Computed values

Task: estimate the HSE06 result for rhombohedral CO$_{3}$Sr (R3m, no. 160) (-1% uniaxial strain along [1-100]).
Answer: V/N 13.1 A^3/atom
In experiments on unstrained CO3Sr (Pnma), the volume is 12.95 Å³/atom (diffraction).

Q: What does r2SCAN give for tetragonal As$_{4}$Cd$_{2}$GeSi (I$\bar{4}$, no. 82) (remark: doubtful)?
A: The mean high-frequency relative permittivity is 12.85 and the direction-averaged n(0) is 3.585.

Q: What does PBEsol give for A15 Nb$_{3}$Pt?
A: The incompressibility is 225 GPa.

Task: estimate the r2SCAN result for WNbSi (Pmmn).
Answer: density of electronic states g(E) within roughly 0.2 eV on either side of the Fermi level 0.476 states/eV per atom, direction-averaged Drude plasma frequency 4.130 eV and directionally averaged resistivity–mean free path product 14.13 10⁻¹⁶ Ω m²

Task: estimate the vdW-DF-cx result for tetragonal FeMnO$_{2}$ (P4/mmm, no. 123).
Answer: density of electronic states g(E) within roughly 0.2 eV on either side of the Fermi level 0.643 states/eV per atom, avg. Fermi velocity v$_{F}$ 3.711 10⁵ m/s, spin polarization ratio near the Fermi energy -32.31 % and maximum local spin moment 3.268 μB

Task: estimate the r2SCAN+SOC result for tetragonal Ag$_{2}$AlZn$_{5}$ (I4/mmm, no. 139).
Answer: V/N 15.1 A^3/atom

Task: estimate the PBEsol result for Mo2Si (P-62m).
Answer: density of electronic states g(E) within roughly 0.2 eV on either side of the Fermi level 0.603 states/eV per atom

Q: What does HSE06 give for trigonal As$_{3}$B$_{4}$In$_{2}$Sb$_{3}$ (P3m1, no. 156)?
A: The formation enthalpy is 0.22 eV/atom.

Q: What does PBEsol give for tetragonal AsTe$_{3}$ (P4/mmm, no. 123)?
A: The incompressibility is 64 GPa.

Q: What does PBEsol give for tetragonal LaOsSi$_{3}$ (I4mm, no. 107) (-1% biaxial strain in the (001) plane)?
A: The frequency of the lowest Γ-point optical mode (negative values denote imaginary frequencies) is 124.0 1/cm.

Task: estimate the r2SCAN result for tetragonal Nb$_{2}$W (I4/mmm, no. 139).
Answer: V/N 17.2 A^3/atom

Q: What does PBEsol give for tetragonal GaNbSc (P4/nmm, no. 129)?
A: The direction-averaged Drude plasma frequency is 3.842 eV, the intraband plasma frequency ω$_{p}$ (E ∥ ab) is 4.534 eV, the free-carrier plasma energy in the c direction is 1.781 eV, the directionally averaged resistivity–mean free path product is 16.92 10⁻¹⁶ Ω m², the in-plane ρλ product is 12.88 10⁻¹⁶ Ω m² and the ρλ product along [001] is 45.26 10⁻¹⁶ Ω m².

Task: estimate the PBEsol result for orthorhombic Ca$_{6}$Ni$_{3}$Pd$_{2}$Rh (Immm, no. 71).
Answer: formation enthalpy -0.19 eV/atom

Task: estimate the PBEsol result for orthorhombic Br$_{5}$ClCs$_{2}$V$_{2}$ (Amm2, no. 38) (remark: not the ground state).
Answer: total magnetic moment per atom 0.60 μB per atom

Q: What does HLE16 give for rhombohedral Bi$_{2}$Te$_{3}$ (-3.6% uniaxial strain along [1-100], other dimensions held)?
A: The theoretical lowest direct bandgap is 0.878 eV.
As measured, unstrained Bi2Te3 (R-3m) has a smallest direct gap of 0.18 eV.

Q: What does HSE06 give for SnGe (F-43m) (-2.25% biaxial strain in the (110) plane, other dimensions held) (remark: doubtful)?
A: The theoretical E$_{gap}$ is 0.29 eV.

Q: What does r2SCAN give for HfIr2Ga (I4/mmm) (-2.4% biaxial strain in the (001) plane, other dimensions held)?
A: The theoretical E$_{gap}$ is 0.00 eV.

Task: estimate the r2SCAN+D3(BJ)-ATM result for rhombohedral Cu$_{2}$HgO$_{3}$ (R$\bar{3}$m, no. 166).
Answer: formation enthalpy -0.48 eV/atom

Q: What does HSE06 give for monoclinic O$_{6}$Ti$_{2}$Zr (Cm, no. 8) (at 5 GPa)?
A: The theoretical E$_{gap}$ is 4.78 eV.

Q: What does HSE06 give for tetragonal CuGa$_{2}$Hf (P4/mmm, no. 123)?
A: The second-order elastic constant C$_{13}$ is 77.14 GPa, the second-order elastic constant C$_{33}$ is 213.7 GPa, the second-order elastic constant C$_{44}$ is 84.38 GPa, the Poisson's ratio (Voigt–Reuss–Hill average) is 0.246, the longitudinal wave velocity of the polycrystalline aggregate is 4.683 km/s and the transverse acoustic velocity v$_{T}$ in polycrystalline form is 2.716 km/s.

Q: What does PBEsol give for γ-Nb4N3 (I4/mmm)?
A: The density of electronic states g(E) within roughly 0.2 eV on either side of the Fermi level is 0.400 states/eV per atom.

Q: What does HSE06 give for cubic CoIrMnSi (F$\bar{4}$3m, no. 216) (at 12 GPa)?
A: The total magnetic moment per atom is 1.25 μB per atom.

Q: What does r2SCAN give for tetragonal Ge$_{2}$HfTaV$_{2}$ (P4mm, no. 99)?
A: The theoretical E$_{gap}$ is 0.00 eV.

Task: estimate the HISS result for monoclinic In$_{2}$PSb (C2/m, no. 12).
Answer: density of electronic states g(E) within roughly 0.4 eV on either side of the Fermi level 0.351 states/eV per atom

Q: What does PBEsol give for hexagonal CuIn$_{3}$Sc$_{3}$Si$_{2}$ (P$\bar{6}$2m, no. 189)?
A: The frequency of the lowest Γ-point optical mode (negative values denote imaginary frequencies) is 92.68 1/cm, the basal-plane resistivity due to electron-phonon scattering at room temperature is 32.31 μΩ cm, the phonon-induced electrical resistivity in the c direction at room temperature is 49.90 μΩ cm, the electron-phonon coupling parameter is 0.394 and the conduction-electron mean free path at room temperature is 5.316 nm.

Task: estimate the GFN1-xTB (tight binding) result for Bi4SeTe5 (R-3m) (+1.6% uniaxial strain along [1-100]).
Answer: V/N 29.4 A^3/atom

Q: What does HSE06 give for trigonal Al$_{2}$GaN$_{6}$Y$_{3}$ (P3m1, no. 156)?
A: The theoretical E$_{gap}$ is 2.97 eV.

Task: estimate the GFN1-xTB (tight binding) result for monoclinic Al$_{4}$AsNP$_{2}$ (Pm, no. 6).
Answer: Debye temperature from elastic constants 432.7 K

Task: estimate the MACE-MPA-0 (machine-learned potential) result for monoclinic Br$_{4}$InNaRb$_{2}$ (P2/m, no. 10).
Answer: formation enthalpy -1.55 eV/atom

Task: estimate the SevenNet-l3i5 (machine-learned potential) result for tetragonal Ag$_{2}$Ti (P4/nmm, no. 129).
Answer: Voigt–Reuss–Hill shear modulus 29.19 GPa, E$_{VRH}$ 79.93 GPa, second-order elastic constant C$_{11}$ 142.6 GPa, second-order elastic constant C$_{12}$ 67.37 GPa, second-order elastic constant C$_{13}$ 92.13 GPa and second-order elastic constant C$_{33}$ 131.0 GPa

Task: estimate the PBEsol result for rhombohedral CaCl$_{2}$Sr (R$\bar{3}$m, no. 166).
Answer: second-order elastic constant C$_{13}$ 23.48 GPa, second-order elastic constant C$_{33}$ 38.23 GPa, second-order elastic constant C$_{44}$ 6.53 GPa, Poisson's ratio (Voigt–Reuss–Hill average) 0.370, longitudinal wave velocity of the polycrystalline aggregate 3.912 km/s and transverse acoustic velocity v$_{T}$ in polycrystalline form 1.776 km/s

Task: estimate the PBEsol result for tetragonal HgK$_{2}$Se$_{4}$Sn (I$\bar{4}$2m, no. 121).
Answer: frequency of the lowest Γ-point optical mode (negative values denote imaginary frequencies) 37.11 1/cm